Simulation summary

PET-OMat-S (machine-learned potential) predicts that the (010) facet of Pt2GeSi (space group Pmc21, No. 26) (18.3 Å film) has a specific surface energy of 1.50 J m⁻².
HSE06@PBE predicts that an atomically thin sheet of SnPtS4 (space group P2/m, No. 10) (3 layers) has a computed energy gap of 1.84 eV.
DFT (PBE) predicts that the N_O defect (next to 1 Cd and 3 Zn) in CdZnO2 (space group P3m1, No. 156) (25% N) (remark: doubtful: the moment doesn't fit the electron count, so bands are partly filled on this k-mesh) has a net μ_spin per cell of 0.550 μB and a highest spin magnetic moment among all atomic sites of 0.334 μB.
DFT (PBE) predicts that a neutral C vacancy in HgSnCO (space group R3m) (64-atom cell, from the pure elements) has a defect formation energy of -0.02 eV.
DFT (PBEsol) gives the (11-20) facet of Mg2ZnO3 (space group P-3m1, No. 164) (7.5 Å film) a VBM depth below vacuum of 4.68 eV.
DFT (PBE) gives a neutral O vacancy (site 3 of 6) in LuAl3O6 (space group Cm) (30-atom cell, from the pure elements) a defect formation energy of 6.50 eV.
RPBE predicts that an atomically thin sheet of MoSeTe (space group P-3m1, No. 164) (3 layers) has a computed energy gap of 0.42 eV.
HSE06@PBE predicts that a neutral Hf vacancy in HfNCl (space group R-3m) (under +1.6% of biaxial strain in the (0001) plane (on the ordered crystal's own axes), 24-atom cell) has a computed width of the largest electronic gap close to EF of 2.354 eV, a computed energy of the lowest unoccupied state relative to the highest occupied state of 1.148 eV, a net μ_spin per cell of 2 μB and a highest spin magnetic moment among all atomic sites of 0.187 μB. Experiment gives undoped HfNCl (β, R-3m) a band gap of 3.5 eV (indirect, approximate).
revPBE predicts that GaAl3N4 (space group P-43m, No. 215) has a computed energy gap of 3.46 eV. Measurements on Al0.75Ga0.25N (alloy, wurtzite, P63mc) find a band gap of 5.25 eV (film, 300 K, deep-UV photoluminescence).
MACE-MPA-0 (machine-learned potential) gives the Fe_Ru defect in RuCu2Al6 (space group P-3m1, No. 164) (1 in 4) a substitution energy of 0.91 eV.
HSE06@PBE gives the (11-20) facet of MgZn2S2Se (space group P3m1, No. 156) (4.0 Å film) a computed energy gap of 3.79 eV.
rVV10 gives Se substituting for Te (3-fold site) in In3Te4 (space group R-3m) (1 in 16) a substitution energy of -0.30 eV.
r2SCAN meta-GGA gives body-centered cubic elemental tantalum a mean atomic volume of 18.1 Å3/atom. In experiments on Ta (Im-3m), the volume is 18.01 Å³/atom (diffraction).
DFT (PBE) predicts that the (010) facet of GaAl3PAs3 (space group Cm, No. 8) (4.0 Å film) has a computed direct gap Eg,dir of 2.044 eV.
DFT (PBE) predicts that the (100) facet of tantalum monoarsenide (TaAs) (space group I41md, No. 109) (5.1 Å film) has a work function of 4.64 eV.
vdW-DF gives the Sn_Al defect in InGaAl2O6 (space group P-3m1, No. 164) (1 in 8) (remark: doubtful: it includes the strain energy of another functional's geometry) a substitution energy of 6.49 eV.